DFT results

TlAuUNTe (space group P4/nmm), species: O2 by DFT-r2SCAN -> energy given off on taking up O2 7.85 eV per molecule, mass that the first step takes up as O2 2.0 %
tetragonal ZnBeTe2 (space group I-42d, #122) by HSEsol -> net magnetic moment 0.00 μB/atom
orthorhombic barium chloride by r2SCAN0 -> calculated band gap 7.38 eV
Mn2CrTaO6 (space group R3) by PBE+U -> net magnetic moment 0.00 μB/atom
trigonal Hf2SeS3 (space group P3m1, #156) by DFT (LDA) -> net magnetic moment 0.00 μB/atom
Y5Mo2O12 (space group C2/m) by DFT-r2SCAN -> volume 13.0 Å³/atom; vs lab value: volume 13.10 Å³/atom (diffraction)
trigonal Sn2Ge5Te2I10 (space group P-3m1, #164) by r2SCAN+rVV10 -> density 5.31 g/cm³, energy above competing phases 27 meV/atom, cohesive energy 2.76 eV/atom
GdClF (space group R3m) by r2SCAN+rVV10 -> volume 19.9 Å³/atom
rhombohedral cobalt tetrafluoride (space group R-3, #148), element: Li by r2SCAN+U -> mean binding energy of Li in the voids 7.04 eV per atom, mean voltage on filling with Li 7.04 V, swelling on filling with Li 1.7 %, Li atoms taken up per formula unit 0.33, energy above rivals once filled with Li 47 meV per atom
Ti3N3Br2Cl (space group Pmm2) by r2SCAN+D3 -> formation energy -1.69 eV/atom
fcc lanthanum trihydride by DFT-r2SCAN -> volume 10.8 Å³/atom
orthorhombic Cs2V2HF5 (space group Amm2, #38) by r2SCAN+U -> volume 16.6 Å³/atom
hexagonal SrZnSn (space group P63/mmc, #194) by DFT-PBE -> formation energy -0.53 eV/atom
orthorhombic Cs2FeVO5 (space group Imma, #74) by DFT-r2SCAN -> density 4.06 g/cm³, energy above competing phases 38 meV/atom, cohesive energy 4.98 eV/atom
NaFe(AsO4)(OH) (space group Cc) by r2SCAN+U -> formation energy -1.65 eV/atom
CsAu3P2H2 (space group P-3m1) by r2SCAN+rVV10 -> net magnetic moment 0.00 μB/atom